Calculated properties

When Mg$_2$Ge$_3$O$_8$ (C2/m) is calculated with r²SCAN, the harmonic average of the effective mass of holes over crystal directions is 2.686 m₀.

When Cl substituting for I in LaFBrI (R3m) (1 in 7) is calculated with vdW-DF3-opt1, the substitution energy E$_{sub}$ is -0.83 eV.

We ran r²SCAN on TaRh$_3$ (R-3m) and found that its atomic volume is 14.4 Å3/atom. In the lab, TaRh3 (Pm-3m) shows a volume of 14.38 Å³/atom (diffraction).

We ran r²SCAN on a (100) slab of CaSc$_2$Zn$_9$ (C2/m) (4.3-Å-thick slab) and found that its N(E) within ~0.2 eV of E$_F$ is 0.822 states/eV per atom.

When Ga$_\text{Hg}$ (site 6 of 7) in Hg$_7$Se$_3$Te$_4$ (Cm) (1 in every 21 substituted) is calculated with PET-MAD-S 1.6+D3(BJ) (machine-learned potential), the substitution energy E$_{sub}$ is -0.61 eV.

When Mg$_\text{Bi}$ (6-fold site) in Bi$_3$SbO$_7$ (P-1) (1 in every 12 substituted) is calculated with r²SCAN, the total magnetic moment per cell is 1 μB and the highest spin moment of any atom is 0.141 μB.

When Ti$_2$SnPtSe$_8$ (C2/m) is calculated with rev-vdW-DF2 (remark: doubtful: it includes the strain energy of another functional's geometry), the E$_f$ is -0.65 eV/atom.

When a neutral Nb-on-Ti antisite in TiNbVSn (F-43m) (32-atom cell) is calculated with r²SCAN (remark: doubtful), the average displacement of first-nearest-neighbor atoms away from the defect site is 0.015 Å and the maximum host-atom displacement is 0.023 Å.

We ran HSE on K$_2$Ag$_2$GeS$_4$ (Fddd) and found that its atomic volume is 25.7 Å3/atom. Experiment gives K2Ag2GeS4 (C2/c) a volume of 24.66 Å³/atom (diffraction).

We ran PET-OMat-S (machine-learned potential) on Zr$_6$AlCrO$_2$ (Amm2) and found that its G$_H$ is 64.08 GPa, its aggregate Young's modulus Y (VRH) is 162.1 GPa, its highest Gamma-point phonon wavenumber of the calculated cell is 402.7 cm⁻¹, its Zr$_3$AlO–Zr$_3$CrO mixing energy (Cmcm endmembers as reference) is 4.763 meV atom⁻¹, its ν (Hill average) is 0.265 and its v$_L$ (polycrystal) is 5.682 km/s.

When a (001) film of PdAu2Cu2Zn2 (about 12 Å thick (on the ordered crystal's own axes), with Ag for the outermost Au) is calculated with HSE (remark: doubtful), the vacuum work function is 3.74 eV.

We ran r²SCAN on a (001) slab of Hf$_5$N$_4$ (I4/m) (9.1-Å-thick slab) and found that its surface energy is 1.66 J/m2.